formula, space group, case, expt., theory, average volume per atom [Å3/atom]
Mg4O8SiSn, F-43m, -, -, rSCAN, 10
CNTi2, Pmmn, uniaxial strain ε = -0.8% along [010], -, PET-OMat-S (machine-learned potential), 10
CuPt, P-6m2, -, -, MACE-MPA-0 (machine-learned potential), 14
AuPd5Sn2, Amm2, under an applied pressure of 4 GPa, -, DFT-PBEsol, 16
MoSSe, Cm, +1% biaxial strain in the (100) plane, -, SevenNet-l3i5+D3(BJ) (machine-learned potential), 19
ilmenite-type magnesium metastannate, R-3, under an applied pressure of 2.5 GPa, -, DFT-PBE, 12
bismuthinite (Bi2S3), Pnma, -2.4% biaxial strain in the (001) plane, unstrained Bi2S3 (Pnma): volume 25.36 Å³/atom (diffraction), PBE+D3(BJ), 24
CaCo2S4, Fd-3m, -, -, DFT-PBEsol, 18